When Heusler InNi2Mg is calculated with PET-OMAD-S (machine-learned potential), the average volume per atom is 14 Å3/atom. When D022 vanadium trialuminide is calculated with PET-OMAD-S (machine-learned potential), the average volume per atom is 14 Å3/atom. We ran PET-OMAD-S (machine-learned potential) on Ti (space group Fm-3m) (+0.8% biaxial strain in the (111) plane) and found that its average volume per atom is 17 Å3/atom. Experimentally, unstrained Ti (P63/mmc) has a volume of 17.66 Å³/atom (diffraction). When fluorite-type cobalt disilicide (space group #225) (at 4 gigapascals) is calculated with PET-OMat-S (machine-learned potential), the average volume per atom is 13 Å3/atom. Experimentally, CoSi2 (Fm-3m) at ambient pressure has a volume of 12.87 Å³/atom (diffraction). We ran DFT-PBEsol on Li4ClF3 (space group #221) and found that its average volume per atom is 11 Å3/atom. We ran DFT-PBEsol on B1 scandium monoarsenide and found that its average volume per atom is 20 Å3/atom. In the lab, ScAs (Fm-3m) shows a volume of 20.39 Å³/atom (diffraction). We ran DFT-PBEsol on BeZn2S2Se (space group P3m1) (+3% biaxial strain in the (0001) plane) and found that its average volume per atom is 19 Å3/atom. We ran DFT-PBE on TiAl (space group P-6m2) (3 + 3 superlattice) and found that its average volume per atom is 17 Å3/atom.